Calculated properties

* Ge2Te3 (space group C2/m): r2SCAN+rVV10, harmonic lowest optical phonon at Γ (negative if imaginary) by r2SCAN 35 cm⁻¹, highest phonon at Γ without the LO shift by r2SCAN 277 cm⁻¹, lowest phonon among the waves that double the cell (negative if imaginary) by r2SCAN 14 cm⁻¹, most imaginary phonon (negative, or 0 if there is none) by r2SCAN 0 cm⁻¹, top of the phonon spectrum by r2SCAN 281 cm⁻¹, mean phonon frequency by r2SCAN 128 cm⁻¹
* Ti2Si2O7 (space group C2/m): harmonic phonons (r2SCAN, with PBEsol+U's Born charges) lowest optical phonon at Γ (negative if imaginary) by r2SCAN 122 cm⁻¹, highest phonon at Γ without the LO shift by r2SCAN 1185 cm⁻¹, lowest phonon among the waves that double the cell (negative if imaginary) by r2SCAN 84 cm⁻¹, most imaginary phonon (negative, or 0 if there is none) by r2SCAN 0 cm⁻¹, top of the phonon spectrum by r2SCAN 1250 cm⁻¹, mean phonon frequency by r2SCAN 477 cm⁻¹
* BaZn2O3 (space group Cmc21): r2SCAN, harmonic lowest optical phonon at Γ (negative if imaginary) by r2SCAN 63 cm⁻¹, highest phonon at Γ without the LO shift by r2SCAN 580 cm⁻¹, lowest phonon among the waves that double the cell (negative if imaginary) by r2SCAN -17 cm⁻¹, most imaginary phonon (negative, or 0 if there is none) by r2SCAN -17 cm⁻¹, top of the phonon spectrum by r2SCAN 588 cm⁻¹
* Mg3Ga2S6 (space group R-3m): r2SCAN+rVV10, harmonic lowest optical phonon at Γ (negative if imaginary) by r2SCAN 39 cm⁻¹, highest phonon at Γ without the LO shift by r2SCAN 473 cm⁻¹, lowest phonon among the waves that double the cell (negative if imaginary) by r2SCAN 17 cm⁻¹, most imaginary phonon (negative, or 0 if there is none) by r2SCAN 0 cm⁻¹, top of the phonon spectrum by r2SCAN 473 cm⁻¹, mean phonon frequency by r2SCAN 234 cm⁻¹
* Hf6C (space group P-31m): r2SCAN, harmonic lowest optical phonon at Γ (negative if imaginary) by r2SCAN 89 cm⁻¹, highest phonon at Γ without the LO shift by r2SCAN 555 cm⁻¹, lowest phonon among the waves that double the cell (negative if imaginary) by r2SCAN 63 cm⁻¹, most imaginary phonon (negative, or 0 if there is none) by r2SCAN 0 cm⁻¹, top of the phonon spectrum by r2SCAN 557 cm⁻¹, mean phonon frequency by r2SCAN 176 cm⁻¹
* tetragonal yttrium pyrogermanate: r2SCAN, harmonic lowest optical phonon at Γ (negative if imaginary) by r2SCAN 65 cm⁻¹, highest phonon at Γ without the LO shift by r2SCAN 887 cm⁻¹, lowest phonon among the waves that double the cell (negative if imaginary) by r2SCAN 38 cm⁻¹, most imaginary phonon (negative, or 0 if there is none) by r2SCAN 0 cm⁻¹, top of the phonon spectrum by r2SCAN 896 cm⁻¹, mean phonon frequency by r2SCAN 378 cm⁻¹
* Ag2BeSnSe4 (space group I-4): r2SCAN, harmonic lowest optical phonon at Γ (negative if imaginary) by r2SCAN 28 cm⁻¹, highest phonon at Γ without the LO shift by r2SCAN 456 cm⁻¹, lowest phonon among the waves that double the cell (negative if imaginary) by r2SCAN 28 cm⁻¹, most imaginary phonon (negative, or 0 if there is none) by r2SCAN 0 cm⁻¹, top of the phonon spectrum by r2SCAN 477 cm⁻¹, mean phonon frequency by r2SCAN 163 cm⁻¹
* AgSbTe (space group Pnma): r2SCAN+rVV10, harmonic lowest optical phonon at Γ (negative if imaginary) by r2SCAN 13 cm⁻¹, highest phonon at Γ without the LO shift by r2SCAN 182 cm⁻¹, lowest phonon among the waves that double the cell (negative if imaginary) by r2SCAN 10 cm⁻¹, most imaginary phonon (negative, or 0 if there is none) by r2SCAN 0 cm⁻¹, top of the phonon spectrum by r2SCAN 187 cm⁻¹, mean phonon frequency by r2SCAN 100 cm⁻¹
* barium metatantalate (BaTa2O6) (space group Pbam): r2SCAN, harmonic lowest optical phonon at Γ (negative if imaginary) by r2SCAN 51 cm⁻¹, highest phonon at Γ without the LO shift by r2SCAN 839 cm⁻¹, lowest phonon among the waves that double the cell (negative if imaginary) by r2SCAN 21 cm⁻¹, most imaginary phonon (negative, or 0 if there is none) by r2SCAN 0 cm⁻¹, top of the phonon spectrum by r2SCAN 913 cm⁻¹, mean phonon frequency by r2SCAN 343 cm⁻¹
* Gd3AlO6 (space group Cmc21): harmonic phonons (r2SCAN, with PBEsol's Born charges) lowest optical phonon at Γ (negative if imaginary) by r2SCAN 73 cm⁻¹, highest phonon at Γ without the LO shift by r2SCAN 744 cm⁻¹, lowest phonon among the waves that double the cell (negative if imaginary) by r2SCAN 59 cm⁻¹, most imaginary phonon (negative, or 0 if there is none) by r2SCAN 0 cm⁻¹, top of the phonon spectrum by r2SCAN 775 cm⁻¹, mean phonon frequency by r2SCAN 341 cm⁻¹
* Mg2Pt3Ga (space group R-3m): r2SCAN, harmonic lowest optical phonon at Γ (negative if imaginary) by r2SCAN -20 cm⁻¹, highest phonon at Γ without the LO shift by r2SCAN 304 cm⁻¹, lowest phonon among the waves that double the cell (negative if imaginary) by r2SCAN -25 cm⁻¹, most imaginary phonon (negative, or 0 if there is none) by r2SCAN -25 cm⁻¹, top of the phonon spectrum by r2SCAN 304 cm⁻¹
* KSO2Br (space group Pmmn): r2SCAN+rVV10, harmonic lowest optical phonon at Γ (negative if imaginary) by r2SCAN -21 cm⁻¹, highest phonon at Γ without the LO shift by r2SCAN 1208 cm⁻¹, lowest phonon among the waves that double the cell (negative if imaginary) by r2SCAN -18 cm⁻¹, most imaginary phonon (negative, or 0 if there is none) by r2SCAN -21 cm⁻¹, top of the phonon spectrum by r2SCAN 1229 cm⁻¹
* Sc2Tc3Si4 (space group P21/c): r2SCAN, harmonic lowest optical phonon at Γ (negative if imaginary) by r2SCAN -27 cm⁻¹, highest phonon at Γ without the LO shift by r2SCAN 451 cm⁻¹, lowest phonon among the waves that double the cell (negative if imaginary) by r2SCAN -66 cm⁻¹, most imaginary phonon (negative, or 0 if there is none) by r2SCAN -66 cm⁻¹, top of the phonon spectrum by r2SCAN 451 cm⁻¹
* SrIr2P2 (space group P3221): r2SCAN, harmonic lowest optical phonon at Γ (negative if imaginary) by r2SCAN 98 cm⁻¹, highest phonon at Γ without the LO shift by r2SCAN 492 cm⁻¹, lowest phonon among the waves that double the cell (negative if imaginary) by r2SCAN 51 cm⁻¹, most imaginary phonon (negative, or 0 if there is none) by r2SCAN 0 cm⁻¹, top of the phonon spectrum by r2SCAN 510 cm⁻¹, mean phonon frequency by r2SCAN 223 cm⁻¹
* PbSnTe2 (space group P4/mmm): r2SCAN, harmonic lowest optical phonon at Γ (negative if imaginary) by r2SCAN -53 cm⁻¹, highest phonon at Γ without the LO shift by r2SCAN 77 cm⁻¹, lowest phonon among the waves that double the cell (negative if imaginary) by r2SCAN -38 cm⁻¹, most imaginary phonon (negative, or 0 if there is none) by r2SCAN -53 cm⁻¹, top of the phonon spectrum by r2SCAN 119 cm⁻¹; vs experiment: Pb0.5Sn0.5Te (alloy, cubic rocksalt, Fm-3m): highest zone-centre phonon = 41.13 cm⁻¹ (300 K, inelastic neutron scattering)
* yttrium dodecaboride (YB12) (space group Fm-3m): r2SCAN+rVV10, harmonic lowest optical phonon at Γ (negative if imaginary) by r2SCAN 191 cm⁻¹, highest phonon at Γ without the LO shift by r2SCAN 1058 cm⁻¹, lowest phonon among the waves that double the cell (negative if imaginary) by r2SCAN 181 cm⁻¹, most imaginary phonon (negative, or 0 if there is none) by r2SCAN 0 cm⁻¹, top of the phonon spectrum by r2SCAN 1058 cm⁻¹, mean phonon frequency by r2SCAN 631 cm⁻¹